DFT results

Q: What does PET-MAD-S 1.6+D3(BJ) (machine-learned potential) give for ordered Hf₀.₅Ti₀.₅Br₄ [P2, no. 3]?
A: The shear modulus (Hill average) is 7.88 GPa and the Young's modulus (Hill average) is 19.66 GPa.

Task: estimate the DFT-PBEsol result for monoclinic ZrO₂ (remark: doubtful).
Answer: volume 11.6 Å³/atom
When ZrO2 (P21/c) is measured, the volume is 11.73 Å³/atom (298 K, diffraction).

Q: What does DFT-PBEsol give for calcite-type CdCO₃ ((0001) biaxial strain, ε∥ = +4.5%, ε⊥ = 0)?
A: The static dielectric constant is 12.1.

Task: estimate the DFT (r2SCAN) result for a sheet of HfZrS4 (+2.4% uniaxial strain along a shortest lattice vector).
Answer: computed smallest direct gap 1.631 eV

Task: estimate the DFT-PBEsol result for LaRhGe₃ (lanthanum rhodium germanide) [I4mm, no. 107].
Answer: formation energy -0.82 eV/atom

Task: estimate the DFT (r2SCAN) result for SnSi₅C₆ [C2, no. 5].
Answer: volume 11.1 Å³/atom

Q: What does DFT-PBE give for cubic KMnF₃?
A: The volume is 15.2 Å³/atom.
In experiments on KMnF3 (Pm-3m), the volume is 14.68 Å³/atom (240 K, diffraction).

Q: What does DFT (r2SCAN) give for CsCl-type TmCd?
A: The magnetic moment is 0.78 μB/atom.

Q: What does PET-OMAD-S (machine-learned potential) give for intermetallic Ti₄MoAl₃ [Cm, no. 8]?
A: The shear modulus (Hill average) is 57.71 GPa, the Young's modulus (Hill average) is 149.4 GPa, the Poisson's ratio (Hill average) is 0.295, the longitudinal speed of sound in a polycrystal is 6.397 km/s, the transverse speed of sound in a polycrystal is 3.450 km/s and the elastic Debye temperature is 457.2 K.

Task: estimate the DFT-PBEsol result for Pb₃ZrTi₂O₉ (lead zirconium titanium oxide) [Cm, no. 8].
Answer: volume 13.1 Å³/atom

Q: What does DFT-PBEsol give for chalcopyrite CuGaTe₂?
A: The volume is 26.8 Å³/atom.

Q: What does PET-OMat-S (machine-learned potential) give for Mo₆C₅ (molybdenum carbide) [C2/m, no. 12]?
A: The volume is 11.4 Å³/atom.

Task: estimate the GFN1-xTB (tight binding) result for Si2CGe [P-4m2] (+2% biaxial strain in the (001) plane).
Answer: lowest optical phonon at the zone centre (negative if imaginary) 156.2 cm⁻¹

Task: estimate the MACE-MPA-0+D3(BJ) (machine-learned potential) result for LaY2LuO6 [Cm].
Answer: volume 14.3 Å³/atom

Task: estimate the DFT-PBEsol result for PtNi3GeSi3 [Pm] (+1.5% uniaxial strain along [100]).
Answer: density of states within about 0.2 eV of the Fermi level 0.289 states/eV per atom and uniaxial stress, positive in tension 3.077 GPa

Q: What does rigid-ion Morse (force field) give for B-type Sc₂O₃ (uniaxial strain ∥ [001]: +4.5%) (remark: doubtful: it relaxed to a cell whose proportions differ from the given one's by over 8%)?
A: The energy relative to the unstrained cell is 16.78 meV/atom and the uniaxial stress, positive in tension is 8.925 GPa.

Q: What does DFT (r2SCAN) give for Cs3NiF6 [P-1]?
A: The magnetic moment is 0.30 μB/atom.

Q: What does PW91 give for HfSn₃Se₈ (hafnium tin selenide) [Pm3̄m, no. 221] (external pressure of 8 GPa)?
A: The computed band gap is 0.00 eV.

Q: What does DFT (r2SCAN) give for GaAlS₃ (gallium aluminum sulfide) [C2/m, no. 12]?
A: The volume is 18.9 Å³/atom.

Task: estimate the PET-OMat-S (machine-learned potential) result for rocksalt InTe (uniaxial strain ∥ [001]: -3%).
Answer: volume 30.9 Å³/atom
As measured, unstrained InTe (Fm-3m) has a volume of 29.22 Å³/atom (diffraction).

Q: What does PET-OMAD-S (machine-learned potential) give for RbCaI₃ (rubidium calcium iodide) [Pnma, no. 62]?
A: The volume is 40.2 Å³/atom.

Task: estimate the DFT-PBEsol result for Y₂ScAlO₆ (yttrium scandium aluminum oxide) [P6̄m2, no. 187] (external pressure of 3 GPa).
Answer: lattice constant a 3.491 Å, lattice constant c 11.66 Å, density 4.665 g/cm³, mean distance to the nearest neighbour 1.998 Å, shortest distance from Al to its first shell of neighbours 1.783 Å and longest distance from Al to its first shell of neighbours 1.783 Å

Q: What does DFT (r2SCAN) give for α-Ga2O3 [R-3c] (-1% uniaxial strain along [0001])?
A: The electron effective mass is 0.25 m_e.
As measured, Ga2O3 (alpha (corundum, rhombohedral), R-3c) has an electron mass of 0.316 m_e (film, along c, infrared ellipsometry).

Q: What does DFT (r2SCAN) give for intermetallic ZnTiIr₂ [Fm3̄m, no. 225] (remark: doubtful)?
A: The density of states within about 0.2 eV of the Fermi level is 0.084 states/eV per atom.

Q: What does DFT-PBE give for ordered Mg₀.₆Zn₀.₄O [R3̄m, no. 166]?
A: The volume is 9.8 Å³/atom.

Q: What does rev-vdW-DF2 give for WMoS4 [P-6m2]?
A: The formation energy is -1.08 eV/atom.

Q: What does MACE-MPA-0 (machine-learned potential) give for CuZn2O3 [P3m1]?
A: The elastic constant C44 is 22.39 GPa.

Q: What does DFT-PBE give for BaSr₂Zr₃O₉ (barium strontium zirconium oxide) [P4/mmm, no. 123]?
A: The computed band gap is 3.15 eV.

Task: estimate the DFT (LDA) result for NiBrI [R3m, no. 160].
Answer: largest spin moment on one atom 1.206 μB

Q: What does DFT (r2SCAN) give for La2Mn3Ir3Ge4 [P2/m]?
A: The density of states within about 0.4 eV of the Fermi level is 0.531 states/eV per atom, the spin polarisation near the Fermi level is -16.49 % and the largest spin moment on one atom is 3.134 μB.

Q: What does DFT-PBEsol give for intermetallic CeZn₅ [P6/mmm, no. 191] ((112̄0)-plane biaxial strain: -1.2%)?
A: The largest spin moment on one atom is 0.436 μB, the energy relative to the unstrained cell is 2.607 meV/atom and the mean in-plane stress, positive in tension is -1.853 GPa.

Q: What does revPBE give for GaP (gallium phosphide) [P6̄m2, no. 187] (remark: doubtful: it includes the strain energy of another functional's geometry)?
A: The energy relative to the zinc blende structure is 556.0 meV/atom.